{"compound": "Mg8InSb7F40", "space_group": "No. 1", "system": "(010) slab", "method": "r2SCAN", "surface energy σ [J m⁻²]": 0.31}
{"compound": "Ruddlesden-Popper Sr2MnO4", "method": "r2SCAN", "volume per atom [Å³/atom]": 12.8, "experiment": "volume = 12.80 Å³/atom (diffraction)"}
{"compound": "Bi4GeS7", "space_group": "No. 164", "method": "r2SCAN+rVV10", "ΔH_f [eV/atom]": -0.37}
{"compound": "lithium monoboride (LiB)", "space_group": "No. 194", "system": "(10-10) slab", "method": "r2SCAN", "surface energy σ [J m⁻²]": 0.64}
{"compound": "stannite CuZn2InSe4", "method": "HSE06+D3", "theoretical direct band gap [eV]": 1.59, "theoretical energy gap including spin-orbit interaction [eV]": 1.49, "density [g/cc]": 5.65, "formation energy with respect to competing phases [meV per atom]": 4}
{"compound": "MnZr7O16", "space_group": "No. 1", "method": "HSE06", "theoretical electronic band gap [eV]": 3.26}
{"compound": "Ca3HfSi2O9", "space_group": "No. 14", "method": "r2SCAN", "volume per atom [Å³/atom]": 13.0, "experiment": "volume = 12.97 Å³/atom (diffraction)"}
{"compound": "CuAu4", "space_group": "R-3m", "system": "(01-18) surface", "method": "r2SCAN", "surface energy σ [J m⁻²]": 0.97, "experiment": "Cu0.2Au0.8 (alloy): mean surface energy = 1.14 J/m² (1123 K)"}
{"compound": "TaMnPt2", "space_group": "No. 123", "method": "r2SCAN", "density [g/cc]": 16.81, "formation energy with respect to competing phases [meV per atom]": 4, "cohesive energy [eV/atom]": 6.36, "DOS at E_F [per eV per atom]": 0.26}
{"compound": "Ta4WGeB2", "space_group": "No. 140", "system": "(001) slab", "method": "r2SCAN", "surface energy σ [J m⁻²]": 2.68}
{"compound": "LiF", "space_group": "Fm-3m", "system": "(100) surface", "method": "r2SCAN+rVV10", "ionization potential [eV]": 8.09, "experiment": "LiF (Fm-3m): ionisation energy = 12.3 eV (approximate; called work function, vacuum level to valence band top)"}
{"compound": "GaSiTe", "space_group": "No. 166", "method": "QSGW with the vertex", "QP energy gap at the vertex-corrected QSGW level [eV]": 1.83, "smallest direct gap in vertex-corrected quasiparticle self-consistent GW [eV]": 2.15}
{"compound": "AgAl3As2Te2", "space_group": "No. 115", "method": "the study of doping limits (r2SCAN+rVV10, against HSE06's band edges)", "depth of the n-type pinning level below the bottom of the conduction band [eV]": 1.03, "p-type doping limit above the VBM [eV]": -0.26}
{"compound": "KAu2Cd4", "space_group": "No. 136", "method": "r2SCAN", "volume per atom [Å³/atom]": 23.5}
{"compound": "CaNi2Ge2", "space_group": "No. 139", "method": "r2SCAN", "density [g/cc]": 6.15, "formation energy with respect to competing phases [meV per atom]": -44, "cohesive energy [eV/atom]": 4.38, "DOS at E_F [per eV per atom]": 0.59}
{"compound": "La2Pd2O7", "space_group": "No. 227", "system": "(211) slab", "method": "r2SCAN+rVV10", "surface energy σ [J m⁻²]": 1.57}
{"compound": "LiRh2Bi", "space_group": "Fm-3m", "system": "(110) surface", "method": "BEEF-vdW, on RPBE's structures", "adsorption energy ΔE_H calculated with the BEEF-vdW functional [eV]": -0.71, "E_ads of OOH (BEEF-vdW) [eV]": 2.86, "BEEF-vdW adsorption energy of H relative to that of OOH [eV]": -3.57}
{"compound": "BiMg2O2(PO4)", "space_group": "Cmcm", "method": "r2SCAN+U, scaled to measurement", "r2SCAN+U-derived photon energy of Mn(II) emission [eV]": 1.65}
{"compound": "zirconium digermanide (ZrGe2)", "space_group": "No. 63", "system": "(010) slab", "method": "r2SCAN+rVV10", "surface energy σ [J m⁻²]": 1.58}
{"compound": "Cu3SnS4", "space_group": "I-42m", "method": "HSE06+D3", "volume per atom [Å³/atom]": 18.6}
{"compound": "Mg3Ga2Se6", "space_group": "No. 146", "system": "neutral vacant Mg site (VMg)", "method": "r2SCAN+rVV10", "total magnetic moment difference (cell with one vacancy minus perfect cell) [μ_B]": 0.00}
{"compound": "Cu2Ga2SeS3", "space_group": "C2", "method": "r2SCAN, averaged at 300 K, over all directions", "average hole effective mass [m₀]": 0.75}
{"compound": "Sc5SeS4", "space_group": "R-3m", "system": "(10-17) surface", "method": "r2SCAN+rVV10", "work function [eV]": 3.13}
{"compound": "Pb3TeO6", "space_group": "No. 12", "method": "r2SCAN, over all directions", "conduction-band effective mass [m₀]": 0.46}